Calculated properties

According to OFR2, sphalerite-type cuprous fluoride has a theoretical band gap of 0.0 eV. According to MS2, rhenium tetraboride (P6_3/mmc) has a volume of 8 Å³ per atom. According to rev-vdW-DF2, CaV2O6 (C2/m) has a formation energy of -2.7 eV per atom. When it is measured, the formation enthalpy is -2329 kJ/mol (298 K, Kubaschewski's thermochemical tables). At the G0W0 from HSE06 level, Pb7Bi4Se13 (C2/m) (on the r2SCAN+rVV10 structure) shows a theoretical least direct gap of 1.01 eV. In experiments on it, the band gap is 0.29 eV (monoclinic). According to B3LYP, chalcopyrite ZnSnP2 (I-42d) has a theoretical least direct gap of 1.62 eV. In experiments on it, the band gap is 1.66 eV (chalcopyrite, at Γ). According to r2SCAN0, Ca2AlTaO6 (P21/c) has a formation energy of -3.4 eV per atom. At the LAK level, rock-salt YN (Fm-3m) shows a formation energy of -1.8 eV per atom. When YN (Fm-3m) is measured, the formation enthalpy is -301 kJ/mol (298 K). According to r2SCANh, lanthanum hafnium oxide pyrochlore has a theoretical band gap of 5.8 eV. When La2Hf2O7 (pyrochlore, Fd-3m) is measured, the optical gap is 5.55 eV (film, indirect, annealed at 950 C, transmittance Tauc plot). According to HISS, spinel zinc gallium oxide (on the r2SCAN structure) has a theoretical least direct gap of 5.70 eV. According to r2SCAN+D3, anatase TiO2 (I41/amd) (remark: the highest of several in any direction) has a LO phonon at Γ of 869 cm⁻¹. At the PBEsol level, Rb2CuVS4 (Fddd) shows a lattice constant a of 5.362 Å, a lattice constant b of 13.234 Å and a lattice constant c of 23.234 Å. In experiments on it, a = 5.448, b = 13.31, c = 23.431 Å (X-ray diffraction, on the paper's own axes). According to SCAN, body-centered cubic silver(I) phosphate has a volume of 14 Å³ per atom. As measured, it has a volume of 13.68 Å³/atom (diffraction). According to HSEsol, wulfenite (lead(II) molybdate) (I4_1/a) has a bulk modulus of 78 GPa. Experiment gives it a bulk modulus of 72.29 GPa (298 K, adiabatic, Hill average from single-crystal elastic constants, ultrasonic pulse). According to vdW-DF-cx, NaCl-type calcium monotelluride has a volume of 32 Å³ per atom. In experiments on it, the volume is 31.93 Å³/atom (diffraction). At the PBE+D3 level, D024 ZrPd3 (P6_3/mmc) shows a volume of 16 Å³ per atom. When ZrPd3 (P63/mmc) is measured, the volume is 15.74 Å³/atom (diffraction). According to RPBE, lead bromofluoride (P4/nmm) (remark: it relaxed far from the starting structure) has a theoretical least direct gap of 3.30 eV. At the LDA level, hcp rhenium shows a bulk modulus of 408 GPa. In experiments on it, the bulk modulus is 368 GPa. At the HSE06 level, schreibersite (triiron phosphide) shows a lattice constant a of 9.206 Å and a lattice constant c of 4.767 Å. In experiments on it, a = 9.11, c = 4.458 Å (D0_e). At the vdW-DF3-opt2 level, Ni2SiO4 (Fd-3m) shows a theoretical band gap of 1.1 eV. At the B3LYP level, Co2Si (Pnma) shows a volume of 11 Å³ per atom. Experiment gives Co2Si (Pnma) a volume of 10.89 Å³/atom (diffraction). According to PBE+D3, beta-palladium monohydride has a bulk modulus of 192 GPa. When it is measured, the bulk modulus is 147 GPa (X-ray diffraction to 100 GPa). At the HSEsol level, Cr3Si-type V3Ge shows a net magnetic moment of 0.3 μB per atom. At the RPBE level, chalcopyrite copper gallium disulfide shows a volume of 20 Å³ per atom. As measured, CuGaS2 (I-42d) has a volume of 18.72 Å³/atom (diffraction). According to BEEF-vdW, ytterbium dichloride (Pbca) has a formation energy of -2.4 eV per atom. Experiment gives YbCl2 (Pbca) a formation enthalpy of -191.1 kcal/mol (298 K).